Computed values

SnSi₂O₆ (No. 21), +2.4% equibiaxial strain in (001)
functional: DFT-PBEsol
calculated minimum vertical band gap: 3.281 eV

corundum-type Mg₄Ta₂O₉, -1.5% equibiaxial strain in (0001)
functional: DFT-PBEsol
remark: doubtful
hole effective mass (harmonic mean over directions): 1.198 mₑ

GeH₃F₂NOS (No. 2), at 0.5 gigapascals
functional: r2SCAN+D3(BJ)-ATM
atomic volume: 13.0 Å³/atom

Pb2Zn3S5 (R3m), at 3 GPa
functional: hybrid DFT (HSE06)
unit-cell parameter a: 3.850 Å
c-axis lattice parameter: 55.42 Å
crystallographic density D_x: 5.398 g/cm3
avg. NN distance r_NN: 2.409 Å
smallest first-neighbour distance of zinc: 2.302 Å
longest Zn–neighbour distance in the first coordination sphere: 2.425 Å

Sr2NiAg (P63/mmc)
functional: DFT (r2SCAN)
electronic DOS in a window of about ±0.2 eV centered on the Fermi energy: 0.736 states/eV per atom
modulus of rigidity (Hill average): 9.43 GPa
E_VRH: 25.08 GPa
elastic stiffness c11: 54.11 GPa
elastic stiffness c12: 29.20 GPa
elastic stiffness c13: 10.63 GPa

NbVO₅ (No. 129), -1% axial strain in the [001] direction
functional: DFT (r2SCAN)
remark: doubtful
conduction-band effective mass: 0.98 mₑ

Ti3Pd2PtGe2Si (Amm2), +3% uniaxial strain along [001], other dimensions held
functional: DFT (LDA)
electronic DOS in a window of about ±0.2 eV centered on the Fermi energy: 0.560 states/eV per atom

powellite (calcium molybdenum oxide), +1% equibiaxial strain in (001)
functional: DFT (LDA)
atomic volume: 12.4 Å³/atom
expt.: unstrained CaMoO4 (I41/a): volume 12.98 Å³/atom (diffraction)

CSe2 (Pa-3)
functional: r2SCAN+rVV10
elastic stiffness c44: 4.49 GPa
Hill-averaged Poisson ratio: 0.298

Na₃Cu₃Sb₂Se₂S₆ (No. 1)
functional: HLE16
calculated bandgap energy: 0.84 eV

Cu₃In₂Sn₃ (No. 166), lattice fixed to that of Ag₃In₂Sn₃
functional: WC
remark: doubtful
electronic DOS in a window of about ±0.2 eV centered on the Fermi energy: 0.364 states/eV per atom

LiAu₂Al (No. 225)
functional: DFT-PBEsol
E_form: -0.57 eV per atom

ZnAg₇ (No. 225)
functional: GFN1-xTB (tight binding)
compression modulus: 92 GPa

Cr₂Ru₃Al (No. 123)
functional: optB88-vdW
electronic DOS in a window of about ±0.2 eV centered on the Fermi energy: 0.864 states/eV per atom
spin polarization P close to the Fermi level: 68.33 %
highest spin moment of any atom: 1.600 μ_B

TiMnFePt (No. 47), +2.4% uniaxial deformation along [001], cell otherwise fixed
functional: MVS
remark: doubtful
net magnetization: 1.22 Bohr magnetons per atom

θ-aluminium oxide (No. 12), [100], [010] shear strain component = +1.12%
functional: mBJ
remark: doubtful: the differences between the cells may be largely numerical noise or rounding
conduction-band effective mass: 0.43 mₑ

CuMn2InS4 (I-42m)
functional: r2SCANh
calculated minimum vertical band gap: 2.240 eV
highest spin moment of any atom: 4.396 μ_B

PuGe₃ (No. 221)
functional: hybrid DFT (HSE06)
remark: not the ground state
calculated bandgap energy: 0.00 eV

Rb₆H₄ClF (No. 12)
functional: DFT-PBEsol
static dielectric constant: 8.9

WRu₃CoSi₅ (No. 99), +1.2% equibiaxial strain in (001)
functional: PET-OMat-S (machine-learned potential)
strain energy per atom: 4.545 meV per atom
mean biaxial stress (tension positive): 4.758 GPa

Sc₅Ag₄Tl (No. 123)
functional: WC
remark: doubtful: the average over energy may be far from the value at the Fermi level itself, and can even change the other way
electronic DOS in a window of about ±0.2 eV centered on the Fermi energy: 0.908 states/eV per atom

V₆NiBi₂ (No. 189)
functional: PET-OMat-S (machine-learned potential)
modulus of rigidity (Hill average): 33.33 GPa
E_VRH: 90.28 GPa
elastic stiffness c11: 151.6 GPa
elastic stiffness c12: 105.5 GPa
elastic stiffness c13: 60.68 GPa
elastic stiffness c33: 175.0 GPa

HfZrC₂ (No. 164)
functional: DFT-PBEsol
atomic volume: 12.5 Å³/atom

SiMnSe₄ (No. 12), +0.5% equibiaxial strain in (100)
functional: hybrid DFT (HSE06)
calculated bandgap energy: 0.00 eV